Calculated properties

## BiSbS2I2 [Pmc21, #26], nanosheet, 1-layer-thick film
HSE06@PBE results
computed energy band gap: 2.44 eV

## GaS, neutral Ga vacancy in a sheet, 36-atom cell
PBE results
separation of the outermost nuclei along the surface normal: 4.704 Å
mean radial shift ⟨Δr⟩ of the defect's first neighbours (negative if inward): 0.117 Å
displacement d_max of the most displaced host atom: 0.796 Å

## NiFeB2 (100) surface [Pmn21, #31], 4.6 Å thin film
PBE results
remark: doubtful
electronic density of states near the Fermi level (within about 0.2 eV): 0.516 states/eV per atom

## ZnMg5O6 (100) surface [C2/m, #12], 6.4 Å thin film
SevenNet-l3i5 (machine-learned potential) results
γ_surf: 0.86 J/m2

## ThGe2 (001) surface [Cmcm, #63], 9.9 Å thin film
r2SCAN results
remark: doubtful
electronic density of states near the Fermi level (within about 0.2 eV): 0.480 states/eV per atom

## Pb2Rh (101) surface [I4/mcm, #140], 8.8 Å thin film
optB88-vdW results
WF: 4.12 eV

## TiNbN2 (11-20) surface [P3m1, #156], 6.4 Å thin film
PBE results
electronic density of states near the Fermi level (within about 0.2 eV): 0.593 states/eV per atom

## PdPtGeSi [Pmn21, #31]
PBEsol results
V/N: 15.4 Å³ per atom

## TiPtSe3Te [Pm], sheet, 1 layer
r²SCAN+D3(BJ) results
mean nearest-neighbor separation: 2.506 Å
separation of the outermost nuclei along the surface normal: 3.333 Å
a-axis length: 3.659 Å
length of lattice vector b: 6.115 Å

## CdAlInTe4 [I-4]
LDA results
hole effective mass (harmonic mean over directions): 0.252 mₑ

## CoFe2 [Fmmm, #69]
LDA results
net spin moment: 2.18 Bohr magnetons per atom

## MoSeTe [P-3m1, #164]
rev-vdW-DF2 results
a-axis length: 3.419 Å
lattice parameter c: 13.57 Å

## karelianite (V2O3)
PBE results
a-axis length: 4.859 Å
lattice parameter c: 14.33 Å
crystal density: 5.095 g/cm^3
mean nearest-neighbor separation: 1.972 Å
shortest interatomic distance: 1.972 Å
lab value: a = 4.952, c = 14.002 Å (diffraction at ambient pressure), density = 4.87 g/cm³ (293 K)

## NaNCO (11-20) surface [R3m, #160], 8.6 Å thin film
HSE06@PBE results
VBM depth below vacuum: 7.12 eV

## ferroelectric NbLiO3 (11-20) surface [R3c, #161], 10.3 Å thin film
PBEsol results
mean nearest-neighbor separation: 1.877 Å
slab thickness d between the centres of the outermost atoms: 9.612 Å
shortest interatomic distance: 1.766 Å

## AlN (11-20) surface, 11.0 Å thin film
PBEsol results
EA: 2.93 eV
lab value: AlN (wurtzite, P63mc): electron affinity = 1.9 eV (298 K)

## K2Sb2ZrS6 [P-3, #147]
PBEsol results
a-axis length: 6.770 Å
lattice parameter c: 7.339 Å

## ilmenite-type KSbO3 (10-11) surface, 4.5 Å thin film
r²SCAN+D3(BJ) results
VBM depth below vacuum: 5.93 eV

## Ga2Al3NP4 [Cm], (010) surface, 3.7 Å film
PBEsol results
EA: 3.61 eV

## ZrSiC2 (10-10) surface [P63mc, #186], 8.6 Å thin film
PBEsol results
γ_surf: 1.30 J/m2

## GdCo2Ni3 [Cmmm]
PET-OMat-S (machine-learned potential) results
remark: not the ground state
G_H: 62.30 GPa
modulus of elasticity (Hill average): 161.9 GPa
ω_max(Γ) of the simulation cell: 291.3 cm⁻¹
ΔH_mix relative to GdCo5 (P6/mmm) and GdNi5 (P6/mmm): 16.27 meV atom⁻¹
Voigt-Reuss-Hill Poisson ratio ν_VRH: 0.299
longitudinal sound speed in the polycrystalline material: 4.898 km s⁻¹

## PdAgAu2 (11-20) surface [P-6m2, #187], 7.2 Å thin film
PBE results
electronic density of states near the Fermi level (within about 0.2 eV): 0.517 states/eV per atom

## Sc2O2S [P63/mmc], neutral Sc vacancy, 30-atom cell
rSCAN results
remark: doubtful
net spin magnetisation per cell: 0.941 μ_B

## GaRhLi2 [F-43m, #216], palladium atom occupying a rhodium lattice site, 1 out of 8
PBE results
electronic density of states near the Fermi level (within about 0.4 eV): 0.344 states/eV per atom